{"compound": "GaCu₂BSe₄", "space_group": "Ama2", "method": "PET-OMat-S (machine-learned potential)", "E_form [eV/atom]": -0.2}
{"compound": "Nb-Ru compound NbRu₃", "space_group": "I4/mmm", "system": "-2.4% [001] uniaxial strain", "method": "MS1", "density of states N(E) averaged over approximately E_F ± 0.2 eV [states/eV per atom]": 1.035, "⟨v_F⟩ [10⁵ m/s]": 4.549, "E_strain [meV/atom]": 7.422, "axial stress under uniaxial loading (tensile positive) [GPa]": -6.300}
{"compound": "CdRhF6", "space_group": "R-3", "method": "PBEsol", "total magnetic moment per atom [Bohr magnetons per atom]": 0.1}
{"compound": "Hg₄Mg₃Se₂Te₅", "space_group": "R3m", "method": "PBEsol", "volume per atom [Å³/atom]": 32}
{"compound": "AuNiP (gold nickel phosphide)", "space_group": "P4/nmm", "system": "in the unit cell of RhNiP", "method": "PBEsol", "avg. NN distance r_NN [angstrom]": 2.280, "first-shell ⟨d⟩ at the Au site [angstrom]": 2.389}
{"compound": "LiFeI4", "space_group": "P2/m", "system": "spins alternating (100) planes", "method": "rev-vdW-DF2", "volume per atom [Å³/atom]": 31}
{"compound": "Zr-In-Ga compound Zr₃In₂Ga", "space_group": "P4/mmm", "system": "-0.75% [100] uniaxial strain", "method": "r²SCAN", "density of states N(E) averaged over approximately E_F ± 0.2 eV [states/eV per atom]": 0.601, "E_strain [meV/atom]": 0.595, "axial stress under uniaxial loading (tensile positive) [GPa]": -1.114}
{"compound": "Cr-Ir-Sn compound CrIr₂Sn", "space_group": "Fm3̄m", "method": "MACE-MPA-0 (machine-learned potential)", "lowest zone-centre optic mode frequency (negative when imaginary) [cm⁻¹]": 84.19}
{"compound": "perovskite NiLuO₃", "space_group": "Pnma", "system": "strained +6.75% in shear between [010] and [100]", "method": "PBEsol", "density of states N(E) averaged over approximately E_F ± 0.4 eV [states/eV per atom]": 0.306, "spin polarization P close to the Fermi level [%]": 2.47, "maximum site-projected spin moment [Bohr magnetons]": 0.642, "E_strain [meV/atom]": 15.26, "τ [GPa]": 7.193, "experimental value": "NiLuO3 (Pnma): ordered moment = 1.4 μB (for Ni, the larger of two Ni sites' moments, at 2 K, by neutron diffraction, on a powder)"}
{"compound": "PbO₂ (lead oxide)", "space_group": "Pnma", "system": "biaxial ε_∥ = +1.5%, (010) plane", "method": "r²SCAN", "largest Pb–ligand distance in the first coordination shell [angstrom]": 2.340, "lattice strain perpendicular to the (010) planes [%]": -1.095}
{"compound": "Ag-Co-Al compound AgCo₃Al₄", "space_group": "P4/mmm", "method": "PBEsol", "volume per atom [Å³/atom]": 12}
{"compound": "Pt-Ag-Sn compound Pt₄Ag₃Sn", "space_group": "I4/mmm", "system": "biaxial ε_∥ = -1.2%, (110) plane", "method": "r²SCAN", "a-axis lattice constant [angstrom]": 4.144, "c-axis length [angstrom]": 15.22, "crystallographic density D_x [g/cm^3]": 15.53, "avg. NN distance r_NN [angstrom]": 2.798, "shortest Ag–X distance (X in the first shell) [angstrom]": 2.787, "largest Ag–ligand distance in the first coordination shell [angstrom]": 2.969}
{"compound": "InB₃P₃As", "space_group": "Cm", "method": "PET-OMat-S (machine-learned potential)", "volume per atom [Å³/atom]": 16}
{"compound": "C54H58Sn2", "space_group": "P-1", "method": "rVV10", "crystallographic density D_x [g/cm^3]": 1.490, "avg. NN distance r_NN [angstrom]": 1.164, "a-axis lattice constant [angstrom]": 9.151, "b [angstrom]": 9.430, "c-axis length [angstrom]": 13.45, "avg. NN distance at the Sn site (4 neighbors) [angstrom]": 2.191}
{"compound": "MoNa₂OCl₅", "space_group": "I4mm", "method": "r²SCAN", "remark": "doubtful", "electron band mass [m_0]": 1.92}
{"compound": "Sc-Ta-Ru compound ScTaRu", "space_group": "Pmmm", "method": "TPSS", "remark": "doubtful: it includes the strain energy of another functional's geometry", "E_form [eV/atom]": -0.3}
{"compound": "C₆H₅N₃OS", "space_group": "P2₁", "method": "HSE06+D3(BJ)", "theoretical minimum direct energy gap [eV]": 3.555}
{"compound": "Y₂Pt₅P₂ (yttrium platinum phosphide)", "space_group": "P4/mmm", "system": "in the unit cell of Y₂Rh₅P₂", "method": "TM", "density of states N(E) averaged over approximately E_F ± 0.2 eV [states/eV per atom]": 0.329}
{"compound": "ordered SrHf₀.₅Ti₀.₅O₃", "space_group": "I4/m", "system": "strained +3% in shear between [001] and [110]", "method": "HSE06", "remark": "doubtful", "orientationally averaged effective hole mass (harmonic average) [m_0]": 1.624}
{"compound": "Be₃Mg₂SSe₄", "space_group": "R3m", "method": "PBEsol", "electron band mass [m_0]": 0.38}
{"compound": "Co-Pt compound CoPt₃", "space_group": "P4/nmm", "system": "in the unit cell of CoMn₃", "method": "HISS", "total magnetic moment per atom [Bohr magnetons per atom]": 0.7, "experimental value": "unstrained Co0.25Pt0.75 (Pm-3m): saturation moment per atom = 0.61 μB"}
{"compound": "ordered GaP₀.₅As₀.₂₅Sb₀.₂₅", "space_group": "P3m1", "method": "LAK", "remark": "doubtful: the gap is so narrow that the bands may be inverted", "orientationally averaged effective hole mass (harmonic average) [m_0]": 0.205}
{"compound": "TiNbSi₄ (titanium niobium silicide)", "space_group": "C2/m", "method": "r²SCAN", "a-axis lattice constant [angstrom]": 13.82, "b [angstrom]": 3.529, "c-axis length [angstrom]": 7.171, "crystallographic density D_x [g/cm^3]": 4.807, "avg. NN distance r_NN [angstrom]": 2.491, "angle between the a and c axes of the conventional cell [deg]": 90.07}
{"compound": "C18H10Cl2O2S2", "space_group": "P-1", "method": "r2SCAN+D3(BJ)", "remark": "doubtful", "electron band mass [m_0]": 5.51}
{"compound": "Fe₂AgSbTe₄", "space_group": "C2", "method": "r²SCAN", "crystallographic density D_x [g/cm^3]": 5.549, "avg. NN distance r_NN [angstrom]": 2.690}
{"compound": "Pt₂Ni₃Si₄ (platinum nickel silicide)", "space_group": "P3m1", "method": "r2SCAN+rVV10", "volume per atom [Å³/atom]": 14}
{"compound": "CrRb₂Cl₂Br₂", "space_group": "I4/mmm", "system": "alternating spin-up and spin-down (101) planes", "method": "r²SCAN", "total magnetic moment per atom [Bohr magnetons per atom]": 0.0}
{"compound": "HfZrTiO₆ (hafnium zirconium titanium oxide)", "space_group": "I4mm", "method": "MS-B86bl", "electron band mass [m_0]": 1.93}
{"compound": "Ge2ZrSnO6", "space_group": "Pm", "method": "r²SCAN", "electron band mass [m_0]": 1.29}
{"compound": "Ru-Cu-Al compound RuCu₃Al₈", "space_group": "C222", "system": "biaxial ε_∥ = +1.2%, (010) plane", "method": "r²SCAN", "largest Cu–ligand distance in the first coordination shell [angstrom]": 2.627, "lattice strain perpendicular to the (010) planes [%]": -1.256}
{"compound": "Co-Ag-Ru compound Co₄AgRu₅", "space_group": "P4/mmm", "method": "PBEsol", "remark": "doubtful", "total magnetic moment per atom [Bohr magnetons per atom]": 0.4}
{"compound": "HfCd", "space_group": "P4/nmm", "method": "PBEsol", "C13 [GPa]": 77.32, "C33 [GPa]": 114.8, "C44 [GPa]": 58.49, "Poisson's ratio (Hill)": 0.312, "aggregate compressional wave velocity V_P [km s⁻¹]": 3.550, "speed of sound (shear waves, polycrystal) [km s⁻¹]": 1.854}